Calculated properties

We ran LDA on cubic terbium nickel antimonide (TbNiSb) [F-43m, #216] and found that its calculated bandgap is 0.00 eV.

When h-BN [P63/mmc] (+2% uniaxial strain along [11-20], other dimensions held) is calculated with LDA (remark: doubtful), the directional harmonic mean hole mass ⟨1/m_h*⟩⁻¹ is 0.991 m_0.

We ran WC on Nb [Fm-3m] (remark: doubtful: the cell is unstable against strain in DFT) and found that its elastic tensor component C11 is -22.20 GPa, its elastic tensor component C12 is 272.9 GPa and its elastic tensor component C44 is -62.77 GPa.

We ran PET-OMat-S (machine-learned potential) on tetragonal barium titanium oxide (BaTiO3) [I4/m, #87] (ε_biax = +2% in the (001) plane) and found that its elastic strain energy is 3.368 meV/atom and its average in-plane normal stress (+ tensile, − compressive) is 1.548 GPa.

When TiNbGe2 [Cmmm] is calculated with LAK, the volume per atom is 17.0 A^3/atom.

We ran PET-MAD-S 1.6 (machine-learned potential) on Al4As3Sb [Pmm2] (-1.6% biaxial strain in the (100) plane) and found that its minimum optical phonon frequency ω_min at the Γ point (imaginary modes negative) is 68.47 cm^-1.

We ran optB88-vdW on tetragonal SnGeSeTe [P4mm, #99] and found that its volume per atom is 28.8 A^3/atom.

When tetragonal copper indium gallium selenide (Cu3In2GaSe6) [P-4m2, #115] is calculated with WC, the calculated bandgap is 0.00 eV.

We ran HSE06 on a two-dimensional (2D) nanosheet of CrSBr (uniaxially strained in-plane by -1.2%, normal to a shortest lattice vector) and found that its calculated bandgap is 1.79 eV.

When trigonal W-Mo compound WMo2 [P-3m1, #164] (under uniaxial strain of -1.5% in the [0001] direction) is calculated with PBEsol, the density of states N(E) averaged over approximately E_F ± 0.2 eV is 0.548 states/eV per atom, the average Fermi velocity is 7.695 10⁵ m/s, the elastic strain energy is 4.069 meV/atom and the uniaxial stress (+ tensile, − compressive) is -5.347 GPa.

We ran PBEsol on aluminum nitride (AlN) (uniaxial strain ∥ [11-20]: +1.5%, transverse dimensions constant) and found that its elastic strain energy is 2.646 meV/atom and its uniaxial stress (+ tensile, − compressive) is 5.518 GPa.

When a two-dimensional (2D) nanosheet of tantalum selenide (TaSe2) is calculated with optB86b-vdW, the density of states N(E) averaged over approximately E_F ± 0.2 eV is 0.614 states/eV per atom.

When CuZn2AlSe4 [I-42m] is calculated with LDA, the directional harmonic mean hole mass ⟨1/m_h*⟩⁻¹ is 0.266 m_0, the shear modulus (VRH average) is 31.89 GPa, the Young's modulus (Voigt–Reuss–Hill average) is 83.70 GPa, the elastic tensor component C11 is 101.1 GPa and the elastic tensor component C12 is 60.36 GPa.

In experiments on GaAlO3 (alloy, R-3c), the band gap is 6.45 eV (film, XPS energy-loss onset). When monoclinic gallium aluminum oxide (GaAlO3) [Cm, #8] (under uniaxial strain of +1.5% in the [001] direction) is calculated with rev-vdW-DF2, the calculated lowest direct bandgap is 3.249 eV.

Experiment gives Al0.25Ga0.75N (alloy, amorphous) an optical gap of 4.1 eV (film, from transmission cutoff near 300 nm, UV-visible transmission). We ran PBE0@PBE on trigonal gallium aluminum nitride (Ga3AlN4) [P3m1, #156] (applied [0001]–[1-100] shear of +3.6%) and found that its calculated bandgap is 4.09 eV.

We ran PET-OMat-S (machine-learned potential) on monoclinic Al4AsSb3 [Cm, #8] (ε_biax = +1.5% in the (010) plane) and found that its volume per atom is 29.0 A^3/atom.

When trigonal magnesium zinc oxide (MgZnO2) [P3m1, #156] (under uniaxial strain of -1% in the [0001] direction) is calculated with PBE, the elastic strain energy is 0.385 meV/atom and the uniaxial stress (+ tensile, − compressive) is -0.959 GPa.

We ran PBE on Cs2TiWI6 [P-3m1] and found that its unit cell dimension a is 8.858 Å, its lattice constant c is 5.794 Å, its ρ_calc is 5.311 g cm⁻³ and its mean nearest-neighbour (NN) spacing is 3.062 Å.

Measurements on NiF2 (P42/mnm) find a band gap of 9.0 eV. When rutile NiF2 is calculated with B3LYP, the calculated bandgap is 5.61 eV.

When orthorhombic magnesium zinc sulfide (Mg3ZnS4) [Cmmm, #65] is calculated with PBEsol (remark: without LO-TO splitting), the maximum zone-center phonon frequency (no LO-TO splitting) is 350 cm^-1.

When KLaTi2O6 [Pmm2] is calculated with BLYP, the volume per atom is 12.9 A^3/atom.

When cubic lithium iron chloride (Li6FeCl8) [Fm-3m, #225] is calculated with PBE, the volume per atom is 18.3 A^3/atom.

When trigonal Zr4S7Se [P3m1, #156] is calculated with PBE+D3(BJ), the E_form is -1.62 eV/atom.

When Sn4SSe3 [Pm] is calculated with rev-vdW-DF2, the average electron effective mass is 0.17 m_0.